First-principles data

MoNi3 [P63/mmc], (10-10) surface, 8.7 Å film
functional: BEEF-vdW
calculated VBM–CBM gap: 0.00 eV

tetragonal MnPt2Al(110) [P4/mmm, no. 123], film thickness 4.0 Å
functional: HSE
remark: not the ground state
calculated VBM–CBM gap: 0.00 eV

monoclinic Tl2RuCl2Br4(001) [C2/m, no. 12], film thickness 11.7 Å
functional: PBEsol+DMFT
calculated VBM–CBM gap: 0.00 eV

Sc4AsS3 [I4/mmm], (100) surface, 7.8 Å film
functional: HSE
calculated VBM–CBM gap: 0.00 eV

Hg3S2Se [Cmc21], (010) surface, 10.9 Å film
functional: HISS+SOC
calculated VBM–CBM gap: 1.56 eV

monoclinic Ag2Te2Se(100) [C2/m, no. 12], film thickness 3.5 Å
functional: HSE
calculated VBM–CBM gap: 0.00 eV

Mg3Hf2 [R-3m], (11-20) surface, 6.3 Å film
functional: MS0
calculated VBM–CBM gap: 0.00 eV

Ta2WCu, (110) film, about 9 Å thick, with Rh for the outermost Cu
functional: HISS
calculated VBM–CBM gap: 0.00 eV

tetragonal Sc3Ru2Cu [P4/mmm, no. 123]
functional: HSE
calculated VBM–CBM gap: 0.00 eV

tetragonal Ag8Sb(100) [I4/mmm, no. 139], film thickness 17.4 Å
functional: r2SCAN+SOC
calculated VBM–CBM gap: 0.00 eV

rhombohedral Cd4S3Te [R3m, no. 160]
functional: HISS+SOC
calculated VBM–CBM gap: 0.66 eV

tetragonal La5Cu4Zn(110) [P4/mmm, no. 123], film thickness 5.1 Å
functional: HSEsol
calculated VBM–CBM gap: 0.00 eV

Y8Zn2In [C2/m], (110) surface, 14.4 Å film
functional: BEEF-vdW
calculated VBM–CBM gap: 0.00 eV

orthorhombic InAlO3 [Cmc2_1, no. 36]
functional: HSE06+D3(BJ)
calculated VBM–CBM gap: 4.07 eV

tetragonal Sr2GaNbO6(100) [I4/m, no. 87], film thickness 8.3 Å
functional: HSE
calculated VBM–CBM gap: 4.37 eV
lab value: bulk Sr2GaNbO6 (I4/m): band gap = 3.8 eV (powder, diffuse reflectance)

tetragonal CaIr2Sn2(110) [P4/nmm, no. 129], film thickness 6.5 Å
functional: SCAN+rVV10
calculated VBM–CBM gap: 0.00 eV